First-principles data

Ag3Cu (P-6m2), (11-20) surface, 5.6 Å film
functional: PET-OMAD-S (machine-learned potential)
surface energy γ: 1.2 J/m2

SrCuMnTe3 (P21/m), (001) surface, 9.0 Å film
functional: r2SCAN
D(E) averaged from about 0.2 eV below to about 0.2 eV above EF: 0.464 states/eV per atom
near-EF spin polarization: 81.03 %
maximum local spin moment: 4.356 μ_B

HfTiS2Se2 (P3m1, no. 156), N_S (site 2 of 4), 1 in 12
functional: HSE06+D3(BJ)
remark: doubtful: it includes the strain energy of another functional's geometry
substitutional energy: 1.3 eV

LaNiO3 (R-3c), (11-20) surface, 5.4 Å film
functional: PBEsol
calculated E_gap: 0.0 eV
measured: bulk LaNiO3 (R-3c): band gap 0 eV (a metal, no gap)

Rh2Ni3 (R-3m)
functional: PBEsol
E_form: 0.1 eV/atom

SrPbGeSe4 (Ama2, no. 40)
functional: PET-OMAD-S (machine-learned potential)
E_form: -0.9 eV/atom

Cs2AgAs (Cmcm), neutral Cs-on-Ag antisite, 32-atom cell, from the pure elements
functional: PBEsol
E_f: 1.5 eV

RhPt2Bi4 (C2/m, no. 12), (001) slab, 18.2 Å film
functional: r²SCAN+D3(BJ)-ATM
calculated E_gap: 0.0 eV

Cs5AuO2Se (P4/mmm, no. 123), Au_Se⁰, 36-atom cell, from the pure elements
functional: HSE06
remark: doubtful: it includes the strain energy of another functional's geometry
E_f: 3.2 eV

La2Pt8P (Cm, no. 8), Vac_La⁰, 33-atom cell, from the pure elements
functional: PET-OMat-S (machine-learned potential)
E_f: 5.1 eV

Ti3Ru4Zn (R-3m), (11-20) surface, 4.3 Å film
functional: r2SCAN
average nearest-neighbor distance: 2.471 Å
film thickness t from the outermost nuclear positions: 2.429 Å
shortest interatomic distance: 2.406 Å

ZrTi3N4 (Pmmm), Hf substituting for Ti (site 1 of 2), 1 in 12
functional: vdW-DF2
D(E) averaged from about 0.4 eV below to about 0.4 eV above EF: 0.420 states/eV per atom